DFT-PBEsol gives Zr3N2O3 in Cmc21 (+0.75% biaxial strain in the (001) plane) a unit cell dimension a of 3.982 angstrom, a b lattice parameter of 10.77 angstrom, a cell length c of 10.66 angstrom, a mass density of 5.080 g/cc, a nearest-neighbor distance averaged over all atoms of 2.079 angstrom and a shortest Zr–X distance (X in the first shell) of 2.043 angstrom. DFT-r2SCAN gives B2 AlIr (at 8 GPa) a near-Fermi-level density of states (DOS, window half-width ≈ 0.2 eV) of 0.190 states/eV per atom, an avg. Fermi velocity v_F of 4.359 10⁵ m/s and a melting temperature of 3052 K. Experiment gives AlIr (Pm-3m) at ambient pressure a melting point of 2393 K (phase-diagram study by thermal analysis).